Calculated properties

Task: estimate the PBEsol result for Bi2Te2Se in P21/m.
Answer: cell volume per atom 32.2 Å3/atom

Task: estimate the r2SCAN result for Ta2NbGaN in Cmc21.
Answer: cell volume per atom 14.3 Å3/atom

Task: estimate the r²SCAN+rVV10 result for a substitutional gallium impurity at the zinc site (GaZn) (site 3 of 3) in Zn5S2Se3 in Cm (1 out of 15) (remark: doubtful: the moment doesn't fit the electron count, so bands are partly filled on this k-mesh).
Answer: total magnetic moment per cell 0.889 μ_B and largest on-site spin moment 0.225 μ_B

Q: What does MS-PBEl give for Be2Si2NAs3 in C2?
A: The strong-absorption onset (α = 10 μm⁻¹) is 2.485 eV, the R at 589 nm is 33.14 %, the refractive index at 589 nm is 3.709, the Im(ñ) at 589 nm is 0.130, the refractive index at 193 nm is 1.872 and the Im(ñ) at 193 nm is 2.658.

Task: estimate the LDA result for a neutral V vacancy (4-fold site) in V3Mn2Al2 in R-3m (28-atom cell) (remark: doubtful).
Answer: average DOS within approximately ±0.4 eV of the Fermi level 0.848 states/eV per atom, electron spin polarization in an energy window around E_F -13.05 %, total magnetic moment per cell 8.678 μ_B and largest on-site spin moment 2.849 μ_B

Task: estimate the PET-OMAD-S (machine-learned potential) result for Sc2Ir6B in Fm-3m.
Answer: bulk elastic modulus 250 GPa

Q: What does r²SCAN+rVV10 give for Fe3As in Pm-3m?
A: The average DOS within approximately ±0.2 eV of the Fermi level is 0.398 states/eV per atom, the mean Fermi speed is 5.389 10⁵ m/s, the electron spin polarization in an energy window around E_F is -19.78 % and the largest on-site spin moment is 2.902 μ_B.

Q: What does LDA give for a substitutional zinc impurity at the manganese site (ZnMn) in AlB2-type MnB2 in P6/mmm (1 out of 8)?
A: The average DOS within approximately ±0.4 eV of the Fermi level is 0.265 states/eV per atom, the electron spin polarization in an energy window around E_F is 10.75 %, the total magnetic moment per cell is 4.008 μ_B and the largest on-site spin moment is 2.943 μ_B.

Q: What does HSE06 give for a neutral nitrogen vacancy (VN) (site 8 of 8) in Y3Sc2In3N8 in Cm (supercell size: 32 atoms)?
A: The computed max. energy gap near E_F is 1.051 eV and the computed HOMO-LUMO energy gap ΔE_HL is 0.000 eV.

Task: estimate the PBEsol result for a (11-20) slab of beta-SrCN2 in R-3m (d_slab = 3.9 Å).
Answer: ionization potential 4.89 eV

Task: estimate the r2SCAN result for a (001) slab of Zr3Ti2N5 in I4/mmm (d_slab = 11.1 Å).
Answer: average nearest-neighbor distance 2.165 Å, separation of the film's two opposite outermost atomic planes 8.910 Å and min. internuclear distance 2.092 Å

Q: What does PBEsol+DMFT give for WCr3 in Fm-3m?
A: The largest long-lived d-shell local moment in the paramagnetic state is 0.137 μ_B and the maximum equal-time d-shell moment is 2.015 μ_B.

Task: estimate the r2SCAN result for the (010) surface of PtSbSe in Pmn21 (10.3 Å film).
Answer: average DOS within approximately ±0.2 eV of the Fermi level 0.676 states/eV per atom

Q: What does HSE06 give for Sr2HfZrO6 in I4/m?
A: The computed band gap is 5.42 eV.

Task: estimate the HSE06+D3(BJ) result for a substitutional bromine impurity at the tellurium site (BrTe) in tetradymite-type Sb2SeTe2 in R-3m (1 out of 14).
Answer: computed max. energy gap near E_F 0.408 eV and computed HOMO-LUMO energy gap ΔE_HL 0.000 eV
As measured, undoped Sb2SeTe2 (R-3m) has a band gap of 0.34 eV (296 K, optical transmission).

Task: estimate the r2SCAN result for the (100) surface of Zr3SiO in Cmcm (5.2 Å film).
Answer: surface energy per unit area 1.98 J/m²

Q: What does rigid-ion Morse (force field) give for Ba6Sc3AlO12 in Amm2?
A: The bulk elastic modulus is 97 GPa.

Task: estimate the BEEF-vdW result for a neutral C interstitial in SrIr2GaSn in P4/nmm (30-atom cell).
Answer: average DOS within approximately ±0.4 eV of the Fermi level 0.466 states/eV per atom

Q: What does r2SCAN give for a substitutional titanium impurity at the zirconium site (Ti_Zr) in Hf3Zr3VBi2 in P31m (1 out of 9) (remark: doubtful: the cells may differ in a second way, such as a distortion that only some of them made, so their differences needn't come from the stated change)?
A: The average DOS within approximately ±0.4 eV of the Fermi level is 0.733 states/eV per atom.

Q: What does r2SCAN give for a neutral silicon vacancy (VSi) in PtAl4Si in P4/mmm (supercell size: 24 atoms)?
A: The average DOS within approximately ±0.4 eV of the Fermi level is 0.276 states/eV per atom.

Task: estimate the PBEsol result for Hf3Ta2Ga3 in P-31m.
Answer: average DOS within approximately ±0.4 eV of the Fermi level 0.545 states/eV per atom

Q: What does HSE06 give for TiVO4 in Pca21?
A: The largest on-site spin moment is 0.833 μ_B.

Q: What does LAK give for a substitutional tantalum impurity at the niobium site (TaNb) in NbRhNi4 in F-43m (1 out of 4) (remark: doubtful: it includes the strain energy of another functional's geometry)?
A: The substitution energy E_sub is -0.19 eV.

Task: estimate the rev-vdW-DF2 result for HfPdCuGa in F-43m.
Answer: average DOS within approximately ±0.4 eV of the Fermi level 0.370 states/eV per atom